Simulation summary

SrNb2O4 (space group No. 57) by HSEsol -> formation energy -2.86 eV/atom
BaYAgSe3 (space group No. 63) by the study of doping limits (r²SCAN+rVV10, against HSE06's band edges) -> n-type doping limit below the conduction-band bottom 0.869 eV, p-type doping limit above the valence-band top -0.38 eV
Ba5P4 (space group No. 62) by r²SCAN+rVV10 -> density 4.64 g/cm³, energy above competing phases -19 meV/atom, cohesive energy 4.10 eV/atom
Y16Hf4N21 (space group No. 81), no spin by r²SCAN -> calculated band gap 0.00 eV
TlSmS2 (space group No. 166) by HSE (remark: 4f levels left out) -> calculated band gap 2.30 eV
ScPd2Sb (space group No. 225) by r²SCAN -> magnetic moment 0.00 μB/atom
Ba2ZnMoO6 (space group No. 166) by r²SCAN+U -> magnetic moment 0.00 μB/atom
LuNiRu (space group No. 74) by r²SCAN -> magnetic moment 0.00 μB/atom
Sr3Ni6Sb4As2 (space group No. 71), (011)-oriented surface by the study of adsorption in BEEF-vdW (on RPBE's structures) -> spread of the adsorption energy of C over BEEF-vdW's ensemble 0.23 eV, spread of the adsorption energy of CH3 over BEEF-vdW's ensemble 0.17 eV, spread of the adsorption energy of C less that of CH3 over BEEF-vdW's ensemble 0.29 eV
Tl2ThTe3 (space group No. 12) by HSE -> calculated band gap 1.89 eV
AlTi3N4 (space group No. 221), isolated C solute atom by r²SCAN -> heat of solution of C on N's site -1.28 eV, heat of solution of C on N's site at saturation -0.08 eV, change of volume by one atom of C on N's site 1.4 Å³
Al2Ti7O15 (space group No. 12), (201)-oriented surface by r²SCAN -> surface energy 1.20 J/m2
copper aluminum ditelluride (CuAlTe2) (space group No. 122), (110)-oriented surface, sites: 1 by the study of adsorption in the RPA (on RPBE's orbitals and r²SCAN's structures) -> adsorption energy of CO in the RPA -0.46 eV
Hg27NS26 (space group No. 216), (311)-oriented surface by r²SCAN -> surface energy 0.35 J/m2
Tl3LaO6 (space group No. 206) by HSE -> calculated band gap 1.32 eV
Hf3SnN2 (space group No. 194), (20-23)-oriented surface by r²SCAN -> surface energy 1.66 J/m2
Li2HfWO6 (space group R3) by r²SCAN -> calculated least direct gap 3.70 eV
Tb6CoBi2 (space group No. 189), (11-20)-oriented surface by r²SCAN -> surface energy 0.90 J/m2
NiAs-type NbS (space group P63/mmc) by r²SCAN -> volume 15.6 Å³/atom [experimental value: volume = 15.42 Å³/atom (diffraction)]
TiTe5 (space group No. 63) by DFT-LDA -> volume 29.6 Å³/atom
pyrochlore Sc2Si2O7 (space group Fd-3m) by r²SCAN -> bulk modulus 267 GPa
neodymium(III) oxide (Nd2O3) (space group No. 164) by r²SCAN -> density 7.23 g/cm³, energy above competing phases 6 meV/atom [experimental value: density = 7.24 g/cm³]
SrNb8O14 (space group No. 55), interstitial Mg atom (Mg_i) by the study of a defect (r²SCAN, against HSE06's band edges) -> defect's formation energy in mid-gap, under the growth that favours it 0.11 eV, interstitial's formation energy in mid-gap, from its element -1.90 eV
Mg2InTaO6 (space group R3) by the study of doping limits (r²SCAN, against HSE06's band edges) -> n-type doping limit below the conduction-band bottom 1.79 eV, p-type doping limit above the valence-band top 2.07 eV, lower doping limit 1.79 eV